DFT results

DFT-LDA gives Cr2Te3 [P-31c] a net magnetic moment of 1.19 μB/atom. Experiment gives it a net moment of 0.8 μB/atom (from magnetisation measurements).
r2SCAN+rVV10 gives moncheite (platinum ditelluride) (remark: without LO-TO splitting) a highest zone-center phonon frequency of 169 cm-1.